We ran r2SCAN on Y2O2(SO4) (space group C2/c) and found that its ion-clamped dielectric constant (r²SCAN) is 3.51.
We ran PBE phonon scattering with HSE06-matched bands in an energy-diffusion equation on a Ga2AsP region 1.13 µm thick with a doping level of 1 × 10¹⁵ cm⁻³ and found that its e⁻ drift velocity at breakdown is 0.604 10⁷ cm/s.
When Cd(HF)(AsF6)2 (space group P21/c) is calculated with r2SCAN, the atomic volume is 13.3 Å³ per atom. Measurements on it find a volume of 13.16 Å³/atom (200 K, diffraction).
When NaLuTiO4 (space group Pnma) is calculated with r2SCAN, the self-trapping energy of the electron polaron is 1.07 eV, the depth of the electron polaron state below the conduction band minimum is 2.29 eV and the E_CBM − E_level for an electron self-trapped on titanium is 2.29 eV.
We ran PET-MAD corrected by r2SCAN, by classical dynamics on Ac2MgO4 (space group Cmce) (element: O, temperature: 1200, vacancies: 2) and found that its Arrhenius activation energy of oxygen diffusivity with 2% of oxygen sites unoccupied from MD simulations using a DFT-corrected machine-learning potential is 0.91 eV.
We ran PBE (five facets) on ScRh (B2) at Rh richness 0.8 and found that its proportion of the predominant facets is 56.4 %.
When the VN-gated HfO2/SiO2 bilayer (1.8 nm/0.7 nm) containing 1 cap-plane Sc along with 3 O-plane and 4 contact-plane vacancies is calculated with LDA, the threshold voltage is 0.198 V, the base-10 logarithm of the gate leakage current density is -3.44 A/cm², the effective work function is 4.40 eV and the interface separation work (W_sep) is 8.19 J/m^2.
When Ca3AsCl3 (space group Pm-3m) is calculated with HSE06, the calculated minimum direct band gap is 2.73 eV.
We ran r2SCAN+rVV10 on Na2CaCl4 (space group Pbam) and found that its atomic volume is 24.2 Å³ per atom.
When Sr3La5In8 (space group Pm-3m) is calculated with r2SCAN+rVV10, the calculated energy gap is 0.00 eV.
When K4Na5Lu9O18 (space group C2/m) is calculated with r2SCAN, the hydrogenic donor binding energy is 38.47 meV, the donor Bohr radius is 12.5 angstrom and the ε_static (point-charge screening) is 14.8.
We ran HSE06 defect energies in mass action on a 4H-SiC crystal grown in hydrogen (10^−1 bar, 1350 °C, anion share 1) with Al incorporated at 10^18.3 cm⁻³ (remark: hydrogen from H2 or its compound with the anion, whichever gives it the lower chemical potential) and found that its log10 of the hole concentration in cm⁻³ is 17.26, its log10 of the compensating charge density in cm⁻³ is 13.05, its log10 of the solubility limit in cm⁻³ is 18.95 and its μ − μ_sat is -0.399 eV.